Calculated properties

Task: estimate the PET-OMat-S (machine-learned potential) result for FeNiB2 (space group Amm2) (uniaxially strained by -0.75% along [100]).
Answer: volume 7.9 Å³/atom

Q: What does DFT-LDA give for Ni3Cu3InBi (space group Pm) ((001) plane strained biaxially by +0.5%)?
A: The volume is 13.4 Å³/atom.

Task: estimate the DFT (PBEsol) result for Ag2ZnSnTe4 (space group I-4).
Answer: volume 31.2 Å³/atom

Task: estimate the PET-OMAD-S+D3(BJ) (machine-learned potential) result for Cs2NaInCl6 (space group Fm-3m) ((001) plane strained biaxially by +0.8%).
Answer: volume 27.9 Å³/atom

In the lab, GaP (F-43m) shows a volume of 20.24 Å³/atom (diffraction).
Task: estimate the PBE+D3 result for zinc blende GaP (space group F-43m).
Answer: volume 20.6 Å³/atom

Task: estimate the PET-OMat-S (machine-learned potential) result for CoPt3Ni2Cu6 (space group Pmm2) ((100) plane strained biaxially by +1.2%).
Answer: volume 12.8 Å³/atom

Experiment gives CrP (Pnma) a volume of 12.47 Å³/atom (diffraction).
Q: What does DFT (r2SCAN) give for CrP (space group P63/mmc) (started as NiAs type)?
A: The volume is 12.2 Å³/atom.

As measured, BiNbO4 (P-1) has a volume of 13.55 Å³/atom (diffraction).
Q: What does SevenNet-l3i5 (machine-learned potential) give for BiNbO4 (space group Cmmm)?
A: The volume is 14.6 Å³/atom.

Task: estimate the PET-OMat-S (machine-learned potential) result for Fe7O8 (space group R-3m) (-4.5% uniaxial strain along [0001]).
Answer: volume 10.8 Å³/atom

Task: estimate the DFT (PBEsol) result for ZnSiN2 (space group P3m1).
Answer: volume 10.5 Å³/atom

Experiment gives BaMg2 (P63/mmc) a volume of 34.16 Å³/atom (diffraction).
Q: What does DFT (PBEsol) give for BaMg2 (space group P63/mmc)?
A: The volume is 32.4 Å³/atom.

When BaFI (P4/nmm) is measured, the volume is 28.74 Å³/atom (diffraction).
Q: What does PBE+D3 give for matlockite-type BaFI (space group P4/nmm)?
A: The volume is 28.5 Å³/atom.

Q: What does DFT (PBEsol) give for Fe6SnGe2Si3 (space group P3m1) (uniaxially strained by +2.4% along [0001])?
A: The volume is 13.7 Å³/atom.

Q: What does revPBE+D3(BJ) give for Ga3PAsSb (space group Imm2)?
A: The volume is 23.9 Å³/atom.

Q: What does CHGNet 0.3.0 (machine-learned potential) give for CsRbPtI6 (space group F-43m) ((111) plane strained biaxially by -2.4%)?
A: The volume is 42.2 Å³/atom.

Q: What does SevenNet-0 (machine-learned potential) give for SnGe2SeTe2 (space group Cm)?
A: The volume is 28.8 Å³/atom.

Task: estimate the DFT (PBE) result for NbSiC2 (space group P63mc).
Answer: volume 12.4 Å³/atom

Q: What does PET-OMat-S (machine-learned potential) give for Mn2ZnS3 (space group C2/c) (remark: not the ground state)?
A: The volume is 17.2 Å³/atom.

Task: estimate the DFT (PBEsol) result for SnBi (space group I-4m2) (+3.6% biaxial strain in the (100) plane).
Answer: volume 30.0 Å³/atom

Experimentally, CdTe (F-43m) has a volume of 34.01 Å³/atom (diffraction).
Q: What does MACE-MPA-0 (machine-learned potential) give for rock salt CdTe (space group Fm-3m)?
A: The volume is 29.0 Å³/atom.

Experiment gives unstrained InGaO3 (P63/mmc) a volume of 11.42 Å³/atom (diffraction).
Task: estimate the DFT-LDA result for InGaO3 (space group Cm) (uniaxially strained by +3% along [001]).
Answer: volume 11.8 Å³/atom

Measurements on Li (R-3m) find a volume of 21.06 Å³/atom (20 K, diffraction).
Q: What does DFT (PBEsol) give for 9R Li (space group R-3m)?
A: The volume is 20.1 Å³/atom.

Task: estimate the DFT (PBEsol) result for MnPb (space group P213).
Answer: volume 19.5 Å³/atom

Task: estimate the GFN1-xTB (tight binding) result for ordered W0.5Mo0.5Se2 (space group P-6m2) ((0001) plane strained biaxially by +1.6%) (remark: doubtful: it relaxed to a cell whose proportions differ from the given one's by over 8%).
Answer: volume 19.9 Å³/atom

Q: What does DFT (PBE) give for In2GaSbAs2 (space group P3m1)?
A: The volume is 29.8 Å³/atom.

Experimentally, K3Bi (P63/mmc) has a volume of 45.17 Å³/atom (diffraction).
Q: What does PET-OMat-S (machine-learned potential) give for K3Bi (space group P63/mmc)?
A: The volume is 46.9 Å³/atom.

In experiments on unstrained ZrO2 (P42/nmc), the volume is 11.16 Å³/atom (diffraction).
Q: What does SevenNet-l3i5 (machine-learned potential) give for ZrO2 (space group P42/nmc) (+2.4% biaxial strain in the (001) plane)?
A: The volume is 12.2 Å³/atom.

In the lab, LiC (Immm) shows a volume of 11.99 Å³/atom (diffraction).
Task: estimate the CHGNet 0.3.0+D3(BJ) (machine-learned potential) result for LiC (space group Immm).
Answer: volume 11.7 Å³/atom

In the lab, Li2AgPb (F-43m) shows a volume of 18.61 Å³/atom (diffraction).
Task: estimate the DFT (PBEsol) result for Li2AgPb (space group F-43m).
Answer: volume 18.2 Å³/atom

Q: What does PET-OMat-S (machine-learned potential) give for SrMnSbF (space group P4/nmm) (remark: doubtful: it relaxed to a cell whose proportions differ from the given one's by over 8%)?
A: The volume is 23.9 Å³/atom.

Q: What does SevenNet-0 (machine-learned potential) give for LiSbHf2O6 (space group I-42m) (P = 8 GPa)?
A: The volume is 12.5 Å³/atom.

Q: What does DFT (PBEsol) give for ZrWC2 (space group P-6m2) ((0001) plane strained biaxially by +1%)?
A: The volume is 11.7 Å³/atom.